First-principles data

According to r²SCAN, TlScS2 (P63/mmc) has a shear modulus of 31 GPa and a Young's modulus of 79 GPa.

According to r²SCAN, a (111)-oriented Nd<sub>2</sub>Rh<sub>2</sub>Pd<sub>4</sub>B surface (No. 123) has a surface energy of 1.7 J/m2.

At the r2SCAN+rVV10, averaged at 300 K level, PbSc2Se4 (Pnma) shows a mean hole mass of 1.01 mₑ.

According to HSE06, GaGeO<sub>3</sub> (No. 162) (temperature: 300) has a lattice thermal conductivity along c at 300 K by the Boltzmann equation in HSE06 of 20.26 W/(m K).

According to r2SCAN+U, W<sub>3</sub>O<sub>8</sub> (No. 55) has a bulk modulus of 193 GPa.

According to r2SCAN, with independent particles, Ni5B2 (C2/c) has a film's extinction coefficient k at 365 nm of 2.26 and a film's refractive index n at 365 nm of 2.32.

At the r²SCAN level, a (211)-oriented YAg<sub>4</sub>Zn<sub>2</sub> surface (No. 139) shows a work function of 4.0 eV.

At the r²SCAN level, strontium metasilicate (SrSiO<sub>3</sub>) (No. 166) shows a formation energy of -3.1 eV/atom. Experimentally, SrSiO3 (C2/c) has a formation enthalpy of -3.219 eV/atom (single crystal, 298 K).

According to strained cells' stresses (r2SCAN+rVV10), MgZn2Se3 (Cc) has a longitudinal modulus, as AMSET was given it of 93 GPa.

According to PBEsol, with the gap widened to HSE06's, MgCd<sub>2</sub>S<sub>3</sub> (No. 36) has an electronic permittivity with the gap widened to HSE06's of 4.6 and a static permittivity with the gap widened to HSE06's of 7.9.

According to AMSET (on r2SCAN's bands), dicopper sulfide (Cu<sub>2</sub>S) (No. 96) has a mobility of electrons in the photodiode of 604.1 cm²/(V s) and a mobility of holes in the photodiode of 26.8 cm²/(V s).

At the r²SCAN level, MgCdSn2As4 (I-4) shows a net magnetic moment of 0.0 μB/atom.

At the r2SCAN+U level, Li<sub>4</sub>Sn<sub>5</sub>O<sub>12</sub> (No. 15) shows a volume of 12 Å³/atom.

At the PBEsol, with HSE06's band energies level, LiNbO3-type zinc metagermanate shows an acoustic phonons' share of the electrons' resistance, to the nearest 5% of 5 %, a momentum relaxation time of electrons of 43 fs, an electron mobility from full matrix elements, along the best axis of 290 cm²/(V s), a size of the Seebeck coefficient with 10¹⁸ electrons per cm³, by that model of 280 μV/K, an electrons' density-of-states mass on HSE06's bands of 0.27 mₑ and an electron mobility in the basal plane, where the crystal is tetragonal, trigonal or hexagonal of 290 cm²/(V s).

At the Boltzmann equation in r2SCAN, with Mg's mass set to 63.5 level, wurtzite MgSe (P63mc) (temperature: 300, mass of: Mg, mass: 63.5) shows a share of the lattice thermal conductivity that is tunnelling between modes at 300 K by the Boltzmann equation in r2SCAN, with one element's mass changed of 0.30 %, a share of the heat-carrying phonons' scattering that is by four-phonon collisions at 300 K by the Boltzmann equation in r2SCAN, with one element's mass changed of 16.1 %, a free path beyond which half of the heat is carried at 300 K by the Boltzmann equation in r2SCAN, with one element's mass changed of 76.4 nm, a lattice thermal conductivity along a at 300 K by the Boltzmann equation in r2SCAN, with one element's mass changed of 17.08 W/(m K), a lattice thermal conductivity along b at 300 K by the Boltzmann equation in r2SCAN, with one element's mass changed of 17.08 W/(m K) and a lattice thermal conductivity along c at 300 K by the Boltzmann equation in r2SCAN, with one element's mass changed of 17.66 W/(m K).

According to HSE06, Cu2FeSnTe4 (I-42m) has a computed band gap of 0.5 eV.

According to r2SCAN+rVV10, quasi-harmonic to first order, Ca<sub>5</sub>Ga<sub>2</sub>Sb<sub>6</sub> (No. 55) has a mean linear thermal expansion at 300 K by r2SCAN of 14.3 10⁻⁶/K, a mean linear thermal expansion from 300 to 1000 K by r2SCAN of 14.7 10⁻⁶/K, a mean Grüneisen parameter at 300 K by r2SCAN of 1.33 and a thermal pressure coefficient at 300 K by r2SCAN of 1.84 MPa/K.

According to r2SCANh, Sr<sub>3</sub>Ga<sub>2</sub>As<sub>4</sub> (No. 15) has a computed least direct gap of 1.65 eV, a computed band gap with spin-orbit coupling of 1.51 eV, a density of 4.80 g/cm³ and an energy above competing phases of -5 meV/atom. In experiments on Sr3Ga2As4 (C2/c), the density is 4.847 g/cm³ (single crystal, 200 K, calculated from X-ray cell).

At the r2SCAN, harmonic level, K2CdSnO4 (C2) shows a lowest optical phonon at Γ (negative if imaginary) by r2SCAN of 103 cm⁻¹, a highest phonon at Γ without the LO shift by r2SCAN of 664 cm⁻¹, a lowest phonon among the waves that double the cell (negative if imaginary) by r2SCAN of 17 cm⁻¹, a most imaginary phonon (negative, or 0 if there is none) by r2SCAN of 0 cm⁻¹, a top of the phonon spectrum by r2SCAN of 688 cm⁻¹ and a mean phonon frequency by r2SCAN of 258 cm⁻¹.

At the r2SCAN+rVV10 level, MgSb2Te4 (R-3m) shows a density-of-states mass of the electrons of 0.60 mₑ, a density-of-states mass of the holes of 0.42 mₑ, an electrons' least distance to the next band, among the states near their edge of 0.30 eV, an electron mass in the lightest direction of 0.20 mₑ, an electron mass in the heaviest direction of 0.27 mₑ and a distance from the electrons' edge to the other spin's of 0.00 eV.

At the r2SCANh level, lanthanum diphosphide (LaP<sub>2</sub>) (No. 9) shows a volume of 23 Å³/atom. Measurements on it find a volume of 22.77 Å³/atom (diffraction).

According to GGA-PBEsol, the (105) surface of MoB (I41/amd) has a surface energy of 3.4 J/m2.

According to HSE06, NdHBr₂ (P6₃/mmc, hexagonal) (remark: 4f levels left out) has a computed band gap of 4.6 eV.

According to r²SCAN, a (302)-oriented SrGd<sub>2</sub>O<sub>4</sub> surface (No. 62) has a surface energy of 1.1 J/m2.